DFT results

[DFT (r2SCAN)] Sr₂Ga₇Si (space group P4̄m2, tetragonal): electrons per atom (filled shells, Ga 4s) = 1.1, band centre from the Fermi level (filled shells, Ga 4s) = -6.78 eV, electrons per atom (filled shells, Ga 4p) = 2.3, band centre from the Fermi level (filled shells, Ga 4p) = -3.61 eV, electrons per atom (filled shells, Si 3p) = 2.7, band centre from the Fermi level (filled shells, Si 3p) = -3.64 eV
[r2SCAN+rVV10] HfHTeBr (space group R3m, rhombohedral): nearest neighbours (Hf–H) = 2.11 Å, nearest neighbours (H–Br) = 2.80 Å, nearest neighbours (Hf–Te) = 2.86 Å
[DFT (r2SCAN)] YbBiO₄ (space group P2/c, monoclinic): density = 9.73 g/cm³
[r2SCAN+rVV10] HgAsP (space group P1̄, triclinic): states at the Fermi level per eV per atom of its element (Hg 5d) = 0.008, states at the Fermi level per eV per atom of its element (As 4s) = 0.028, states at the Fermi level per eV per atom of its element (As 4p) = 0.24, states at the Fermi level per eV per atom of its element (P 3p) = 0.22
[DFT (r2SCAN)] Nb₃Zn₃C (space group Fd3̄m, cubic): mean Bader charge (Nb) = 1.06 e, mean Bader charge (Zn) = -0.39 e, mean Bader charge (C) = -1.98 e
[DFT (r2SCAN)] TiFeNi₆ (space group P4/mmm, tetragonal): bulk modulus = 213 GPa
[r2SCAN+U shifted to the HSE06 gap] NiAu₂GaO₆ (space group C2/c, monoclinic): refractive index at long wavelengths = 2.63, electronic permittivity = 6.93, refractive index at 589 nm = 2.94, birefringence at long wavelengths = 0.517, birefringence at 589 nm = 0.598, onset of direct absorption at 1 per μm = 2.26 eV
[DFT (r2SCAN)] TiTa3Nb (space group C2/m): elastic constant (C11) = 255 GPa, elastic constant (C12) = 151 GPa, elastic constant (C13) = 135 GPa, elastic constant (C22) = 247 GPa, elastic constant (C23) = 130 GPa, elastic constant (C33) = 255 GPa
[r2SCAN+U] Ba₂CuWO₆ (space group C2, monoclinic): volume = 14 Å³/atom [expt.: Ba2CuWO6 (I4/m): volume 13.37 Å³/atom (diffraction)]
[r2SCAN+U] Ba₂CeReO₆ (space group C2/m, monoclinic): nearest neighbours (Re–O) = 2.01 Å, nearest neighbours (Ce–O) = 2.25 Å, nearest neighbours (Ba–O) = 2.83 Å
[r2SCAN+U+rVV10] TlAgMnBr₅ (space group C2/c, monoclinic): mean Bader charge (Tl) = 0.73 e, mean Bader charge (Ag) = 0.58 e, mean Bader charge (Mn) = 1.39 e, mean Bader charge (Br) = -0.54 e
[r2SCAN+rVV10] Ba₈IrCu₂ (space group C2/m, monoclinic): nearest neighbours (Cu–Cu) = 2.43 Å, nearest neighbours (Ba–Ir) = 2.98 Å, nearest neighbours (Ba–Cu) = 3.25 Å